Ba3YbRu2O9 (P63/mmc): theory against experiment

### Volume
| source | value | notes |
|---|---|---|
| r²SCAN | 14.4 Å³/atom | calculated |
| measured | 14.31 Å³/atom | diffraction |